Calculated properties

r2SCAN+rVV10, against HSE06's band edges run on Cs3Re3S4I4 in Fm-3m, interstitial H finished: donor transition level below the conduction band minimum = 1.72 eV, acceptor CTL w.r.t. VBM = 1.56 eV, depth of the deepest CTL from the closest band edge = 1.56 eV
r2SCAN+rVV10 run on Bi2LaLi3 in P-3m1, (0001)-oriented surface finished: specific surface energy = 0.57 J/m^2
r2SCAN run on ZrGa2 in Cmmm, (100) surface finished: specific surface energy = 1.25 J/m^2
r2SCAN run on AlIrLa in P4/nmm, (001)-oriented surface finished: electron work function = 2.33 eV
r2SCAN+U, scaled to measurement run on AlMgLa3S7 in P63 finished: photoluminescence (PL) emission energy of divalent manganese from r2SCAN with a Hubbard U correction = 1.55 eV
r2SCAN run on Bi2Ni2La in P4/nmm finished: magnetic moment per atom = 0.00 μB/atom
r2SCAN run on Rh2Sb in Pnma finished: magnetic moment per atom = 0.00 μB/atom
r2SCAN run on MoS2: monolayer MoS2 with 2 Mo and 1 Pd added, structure b6acae finished: E_rel (start = 0) = -0.24 eV
r2SCAN run on Sn2In5Rh3 in Fmmm, (010)-oriented surface finished: electron work function = 4.08 eV
r2SCAN run on PtRhGe2 in P21/c finished: calculated density = 11.69 g/cm3, energy relative to competing phases = 34 meV/atom, E_coh = 5.26 eV per atom, D(EF) = 0.24 per eV per atom
PBE run on OsPa in Pm-3m finished: calculated density = 17.13 g/cm3, energy relative to competing phases = 120 meV/atom, E_coh = 7.85 eV per atom, D(EF) = 1.60 per eV per atom
the study of adsorption in BEEF-vdW (on RPBE's structures) run on Ga2ZnRuNi2 in Amm2, (001)-oriented surface finished: Bayesian error estimate σ for the adsorption energy of hydrogen (BEEF-vdW) = 0.09 eV, σ(E_ads) of CH3 from the BEEF-vdW ensemble = 0.13 eV, BEEF-vdW ensemble uncertainty in the adsorption energy difference between H and CH3 = 0.10 eV
HSE06+D3 run on AlCuSe2 in Pmc21 finished: volume per atom = 21.0 Å³/atom; vs lab value: AlCuSe2 (I-42d): volume 21.54 Å³/atom (diffraction)
r2SCAN+U run on GaCoLa2O6 in R-3 finished: calculated energy gap = 2.42 eV
r2SCAN run on monoclinic Tm2C3N6 finished: calculated density = 5.70 g/cm3
r2SCAN run on AlNaK4O4 in I-4 finished: ΔEf = -1.85 eV per atom
r2SCAN+rVV10 run on PtMgLiSb in F-43m finished: ΔEf = -0.45 eV per atom
Quantum ESPRESSO (ultrasoft) run on Cu/Co1/Ni3/Co1/Rh1/Ag1/Zn1 at +2% strain finished: electron work function = 4.63 eV
Our DFT code (PBE) run on Pd3In/Rh(111) (ε = +1.5%, T = 170 °C) finished: lowest swap energy with the first subsurface layer = 0.59 eV, ν(M–CO) of atop CO = 426 cm⁻¹, desorption T = 406 K, fractional coverage of CO = 0.50 ML
HSE06+D3 run on KNb3O12Se2 in R-3m finished: volume per atom = 14.4 Å³/atom
Our DFT code (PBE-D4) run on ZIF(Zn) with F at ligand site 2 and N at sites 4 and 5 finished: RI = 1.237, DC dielectric constant = 1.96, calculated density = 0.937 g/cm3
r2SCAN run on Bi4V2O11 in Cm finished: calculated density = 7.64 g/cm3, energy relative to competing phases = 11 meV/atom, E_coh = 4.79 eV per atom
VASP (PBE) run on Ce center in the {Ca11Y1}[Al7Mg1](Si12)O48 lattice finished: lattice parameter a of the host crystal = 11.987 Å, emission transition energy = 2.504 eV
r2SCAN run on HfNF in Fddd finished: bulk modulus K = 201 GPa